First-principles data

formula, space group, system, functional, remark, result, expt.
ZrSSe, -, "2D sheet, at the lattice parameters of SnSSe", DFT (PBEsol), -, min. optical phonon freq. at Γ (imag. as negative) 113.1 1/cm, -
tetragonal tungsten(VI) oxide, "P4/ncc, #130", -, WC, doubtful, directional harmonic mean hole mass ⟨1/mh*⟩⁻¹ 1.737 m₀, -
ordered W0.5Mo0.5O3, "Cmm2, #35", uniaxial strain ε = -1% along [100], MACE-MPA-0 (machine-learned potential), -, cell volume per atom 14.6 Å3/atom, -
ordered In0.5Ga0.5S, -, "2D sheet, under an in-plane biaxial strain of -3%", HSE06@PBE, -, calculated lowest direct band-gap energy E_dir 3.376 eV, -
YLaAl2O6, "R3, #146", -, LAK, doubtful: it includes the strain energy of another functional's geometry, formation energy -3.38 eV/atom, -
MgCd2S3, "P63mc, #186", -, DFT (PBE), -, calculated density 3.811 g/cm^3; mean NN distance 2.516 Å; length of lattice vector a 4.149 Å; lattice constant c 20.18 Å; avg. NN distance at the S site (4 neighbors) 2.536 Å, -
LaY, "P3m1, #156", strained +0.75% in shear between [1-100] and [11-20], r2SCAN meta-GGA, doubtful, avg. Fermi velocity vF 2.296 10⁵ m/s, -
gray selenium (Se), -, -2% (0001) biaxial strain, PBE+D3(BJ), -, calculated band-gap energy 0.26 eV, unstrained Se (P3121): band gap = 1.8 eV (0 K)
TaNb2C3, "C2/m, #12", at the lattice parameters of TaNb2N3, r2SCAN+rVV10, -, "near-Fermi-level density of states (DOS, window half-width ≈ 0.4 eV) 0.462 states/eV per atom", -
PbSi2CGe2, P3m1, -, PET-OMat-S (machine-learned potential), -, cell volume per atom 19.1 Å3/atom, -
PtCoNiAl, P4mm, -, r2SCAN meta-GGA, -, net magnetic moment μ 0.41 μB/atom, -
ordered ZnSe0.5Te0.5, "P3m1, #156", uniaxial strain ε = -3.6% along [0001], GLLB-SC, -, CBM effective mass 0.13 m₀, -
TiCoCuNi, "P4mm, #99", at the lattice parameters of TiCoCuAl, DFT (PBEsol), -, "near-Fermi-level density of states (DOS, window half-width ≈ 0.2 eV) 1.240 states/eV per atom; degree of spin polarisation around EF -33.05 %; largest local magnetic moment (spin contribution) 1.001 Bohr magnetons; orientationally averaged unscreened plasma frequency 3.879 eV; intraband plasma energy for polarisation parallel to the basal plane 4.024 eV; ωp ∥ c 3.572 eV", -
potassium bismuthate, "R-3c, #167", -, DFT (PBE), without LO-TO splitting, ω_max(Γ) 571 1/cm, -
ordered Sn0.5Si1.5GeC, "P3m1, #156", -, PBEsol+D3, -, formation energy 0.40 eV/atom, -
vacancy-ordered double perovskite Rb2TiCl6, Fm-3m, -, DFT (PBE), without LO-TO splitting, ω_max(Γ) 315 1/cm, -
ScInGaN3, Imm2, "+2.4% biaxial strain in the (001) plane, other dimensions held", DFT (PBEsol), -, E_strain 14.90 meV/atom; mean in-plane stress (negative in compression) 7.150 GPa, -
SrV2O4, "Cmc21, #36", -, PBE+U, -, largest local magnetic moment (spin contribution) 1.910 Bohr magnetons, -
zirconium dioxide, "I4/m, #87", -, DFT (PBEsol), -, calculated lowest direct band-gap energy E_dir 4.252 eV, "ZrO2 (monoclinic, P21/c): smallest direct gap = 5.3 eV (electron energy loss spectroscopy)"
Be2RuPt, "P4/mmm, #123", external pressure of 2 GPa, DFT (PBEsol), -, "near-Fermi-level density of states (DOS, window half-width ≈ 0.2 eV) 0.586 states/eV per atom; avg. Fermi velocity vF 5.001 10⁵ m/s", -
Zr2GeO6, Immm, -, DFT (PBE), -, cell volume per atom 10.8 Å3/atom, -
palladium monosilicide, "Pm-3m, #221", external pressure of 1.5 GPa, MACE-MPA-0 (machine-learned potential), -, cell volume per atom 14.1 Å3/atom, PdSi (Pnma) at ambient pressure: volume = 14.65 Å³/atom (diffraction)
NbZr2O6, "I4/mmm, #139", -, SevenNet-0 (machine-learned potential), -, bulk elastic modulus 211 GPa, -
MgGePb2N4, "Aem2, #39", -, DFT (PBEsol), -, cell volume per atom 15.2 Å3/atom, -
ordered MgSn0.5Ge0.5O3, "R3, #146", uniaxial strain ε = -1% along [11-20], DFT (PBE), -, E_strain 0.825 meV/atom; tension-positive uniaxial stress -2.357 GPa, -
ordered MgSe0.75S0.25, "Pm-3m, #221", -, DFT (PBE), -, VRH Poisson's ratio 0.221; longitudinal wave velocity of the polycrystalline aggregate 5.693 km s⁻¹; S-wave velocity of the polycrystalline material 3.406 km s⁻¹; Debye temperature from elastic constants 412.7 K, -
ordered Sn0.8Ge0.2Se2, "P-3m1, #164", uniaxial strain ε = +1.2% along [1-100], MACE-MPA-0+D3(BJ) (machine-learned potential), -, cell volume per atom 25.0 Å3/atom, -
ZnFeO2, "P4/mmm, #123", -, DFT (PBEsol), -, length of lattice vector a 2.983 Å; lattice constant c 4.382 Å; calculated density 6.526 g/cm^3; mean NN distance 2.109 Å, -
rock-salt AgF, Fm-3m, -1% biaxial strain in the (110) plane, DFT-LDA, doubtful, "near-Fermi-level density of states (DOS, window half-width ≈ 0.2 eV) 0.264 states/eV per atom", -
Cd2HgZnSe4, Cm, +1% biaxial strain in the (001) plane, DFT (PBE), -, length of lattice vector a 14.43 Å; lattice parameter b 4.345 Å; lattice constant c 7.405 Å; calculated density 5.869 g/cm^3; mean NN distance 2.593 Å; min. Hg–1NN distance 2.716 Å, -
BiTaP2Cl2, P-6m2, -, rev-vdW-DF2, -, cell volume per atom 21.0 Å3/atom, -
WTe2, -, sheet, HSE06@PBE, -, calculated band-gap energy 1.53 eV, -